Calculated properties

crystal  symmetry  case  experiment  theory  remark  result
C14 Mn2Sc(10-10) surface  -  film 8.4 angstroms in thickness  -  PBEsol  doubtful  electronic DOS in a window of about ±0.2 eV centered on the Fermi energy 0.947 states/eV per atom
NiZn  -  (110) film, ~8 Å thick, outermost Zn replaced by Fe  -  PBEsol  -  electronic DOS in a window of about ±0.2 eV centered on the Fermi energy 0.712 states/eV per atom; spin polarization near the Fermi level -40.36 %; max. atomic spin moment ms 3.010 μB
tantalum mononitride  -  (11-20) film, thickness ≈ 7 Å  -  WC  -  electronic DOS in a window of about ±0.2 eV centered on the Fermi energy 0.543 states/eV per atom
MoSi4W(100) surface  C2/m  film 7.8 angstroms in thickness  -  PBEsol  -  electronic DOS in a window of about ±0.2 eV centered on the Fermi energy 0.566 states/eV per atom
Pd  -  (10-10) film, about 9 Å thick, with Co for the outermost Pd  -  LDA  -  electronic DOS in a window of about ±0.2 eV centered on the Fermi energy 1.679 states/eV per atom; spin polarization near the Fermi level -76.64 %; max. atomic spin moment ms 1.941 μB
Ge2Sn  P3m1  -  -  PBE  -  electronic DOS in a window of about ±0.2 eV centered on the Fermi energy 0.061 states/eV per atom
Mn3Ge  Pm-3m  -  ordered moment 0.87 μB (powder, for Mn, saturation magnetisation per Mn)  AM05  -  electronic DOS in a window of about ±0.2 eV centered on the Fermi energy 1.139 states/eV per atom; spin polarization near the Fermi level 61.18 %; max. atomic spin moment ms 1.657 μB
HfW  Pm-3m  (110) surface, 11.6 Å film  -  LDA  -  electronic DOS in a window of about ±0.2 eV centered on the Fermi energy 1.352 states/eV per atom